rMS-RPBEl run on HfY2P3 (I4/mmm, no. 139) finished: volume = 21.0 Å³ per atom
HSE06 run on TlSbF4 (C2, no. 5), ε_biax = -1% in the (001) plane finished: volume = 21.6 Å³ per atom [observed: unstrained TlSbF4 (P21/c): volume 18.04 Å³/atom (diffraction)]
HISS run on Ti2S (P63/mmc, no. 194) finished: lowest optical phonon at the zone centre (negative if imaginary) = 131.7 cm⁻¹
r²SCAN+SOC run on SnAgMg (F-43m, no. 216) finished: volume = 22.6 Å³ per atom
EAM (force field) run on AuAgW10 (C2/m, no. 12) finished: bulk modulus = 267 GPa
HSE06 run on SnPbTe2 (R3m, no. 160) (remark: without LO-TO splitting) finished: highest zone-center phonon frequency = 139 cm⁻¹ [observed: Pb0.5Sn0.5Te (alloy, cubic rocksalt, Fm-3m): highest zone-centre phonon 29.04 cm⁻¹ (5 K, inelastic neutron scattering)]
r2SCAN run on BeNa2GeSeS3 (P1, no. 1) finished: mean electronic relative permittivity = 4.635, long-wavelength refractive index (mean over directions) = 2.153
GAM run on MgTi3C (Pm-3m, no. 221) (remark: without LO-TO splitting) finished: highest zone-center phonon frequency = 583 cm⁻¹
SevenNet-0 (machine-learned potential) run on InCu3Zr4 (P4/mmm, no. 123) finished: elastic constant C44 = 50.06 GPa, Poisson's ratio (Hill average) = 0.392, longitudinal speed of sound in a polycrystal = 4.548 km/s, transverse speed of sound in a polycrystal = 1.917 km/s, elastic Debye temperature = 242.2 K
PBEsol run on HgZnMgO3 (P2/m, no. 10), [001] axis strained uniaxially by -2% finished: volume = 11.8 Å³ per atom
PBEsol run on Ge4P5N3 (R3, no. 146) finished: density = 4.854 g/cm³, mean distance to the nearest neighbour = 1.939 Å, lattice constant a = 7.852 Å, lattice constant c = 9.369 Å, mean distance from N to its nearest neighbour = 1.725 Å, mean distance from P to its nearest neighbour = 1.877 Å
BEEF-vdW run on In5Ga3As8 (R3m), on the lattice of In5Ga3P8 finished: calculated smallest direct gap = 0.180 eV